Computed values

- zinc titanium telluride (ZnTi2Te4) in C2/m: r²SCAN+rVV10 formation energy -0.66 eV per atom
- SrPb2Te3 in P-3m1: PBEsol hole mass (harmonic mean over directions) 0.229 m_e, shear modulus (Hill average) 23.59 GPa, Young's modulus (Hill average) 59.54 GPa, elastic constant C11 71.16 GPa, elastic constant C12 19.71 GPa
- intermetallic MgSc4Ir2 in R-3m: MACE-MPA-0 (machine-learned potential) (remark: without LO-TO splitting) highest zone-center phonon frequency 287 cm⁻¹
- AgLiIn2Te4 in P1: AM05 (remark: doubtful: it includes the strain energy of another functional's geometry) formation energy -0.39 eV per atom
- intermetallic Hf4ZrRh in P4/mmm, uniaxial strain ε = +0.5% along [001]: r²SCAN mean transverse strain -0.175 %
- zinc scandium oxide (ZnSc2O) in R-3m, at the lattice parameters of MgSc2O: HSE06 bulk modulus 56 GPa
- intermetallic Nb3Cr in C2/m: PBEsol density of states within about 0.2 eV of the Fermi level 1.053 states/eV per atom, mean Fermi velocity 4.231 10⁵ m/s, shear modulus (Hill average) 32.31 GPa, Young's modulus (Hill average) 91.87 GPa, Poisson's ratio (Hill average) 0.422, longitudinal speed of sound in a polycrystal 5.268 km/s
- ordered Cd0.5Hg0.5Se0.5Te0.5 in Pmm2: vdW-DF2 volume 36.4 Å³ per atom
- ordered Cd0.5Zn0.5Se in Amm2: r²SCAN+D3(BJ) calculated band gap 0.00 eV [lab value: Cd0.5Zn0.5Se (alloy, F-43m): band gap 2.1 eV (experimental value quoted from Adachi's 2009 compilation)]
- intermetallic Mo3RhPt2 in P3m1: HISS calculated band gap 0.00 eV
- CuHg2InS4 in Pmn21: MACE-MPA-0+D3(BJ) (machine-learned potential) volume 23.4 Å³ per atom
- Mo2 S3 Se3 Ta1 in Cm, (001) biaxial strain, ε = +0.5%: rev-vdW-DF2 density of states within about 0.2 eV of the Fermi level 0.377 states/eV per atom, energy relative to the unstrained cell 0.275 meV/atom, mean in-plane stress, positive in tension 0.603 GPa
- tantalum germanide (Ta8Ge) in I4/mmm: PET-OMat-S (machine-learned potential) formation energy -0.06 eV per atom
- Ag2 Si1 Te4 Zn1 in I-4: PBEsol mean electron effective mass 0.07 electron masses
- lead nickel bismuth fluoride (PbNiBiF) in P4/nmm, uniaxial strain ε = +0.75% along [001]: HSE06 (remark: doubtful: the k-mesh, or the interpolation on it, may be too coarse) density of states within about 0.2 eV of the Fermi level 0.366 states/eV per atom
- strontium nickel oxide (SrNi2O6) in P-31m, at the lattice parameters of SrPt2O6: r²SCAN mean distance to the nearest neighbour 1.991 Å, mean distance from the Ni site to its 6 nearest neighbours 1.912 Å
- Cu1 S1 Sc1 Se1 in C2/m: LDA (remark: doubtful: it includes the strain energy of another functional's geometry) formation energy -1.28 eV per atom
- BaCaMn4Sb4 in Pm: r²SCAN (remark: doubtful: it relaxed to a cell whose proportions differ from the given one's by over 8%) density of states within about 0.2 eV of the Fermi level 0.345 states/eV per atom, spin polarisation near the Fermi level 42.98 %, largest spin moment on one atom 4.324 μB
- C3 N3 V2 W4 in P3m1: MS-PBEl density of states within about 0.4 eV of the Fermi level 0.287 states/eV per atom
- LiCN in Pnma, +1.2% shear strain between [001] and [010]: TM calculated smallest direct gap 5.843 eV
- As1 Hg1 N1 in P3m1: HSE06 (remark: doubtful: it relaxed to a cell whose proportions differ from the given one's by over 8%) density of states within about 0.2 eV of the Fermi level 0.228 states/eV per atom, mean Fermi velocity 4.985 10⁵ m/s
- Br4 Ge1 Li2 in I4/mmm: r²SCAN hole mass (harmonic mean over directions) 0.163 m_e
- Hf2PtNi3Al2 in P3m1: PBEsol volume 14.7 Å³ per atom
- ordered Cd0.2Hg0.2Zn0.6Se in R3m: MACE-MPA-0 (machine-learned potential) (remark: without LO-TO splitting) highest zone-center phonon frequency 219 cm⁻¹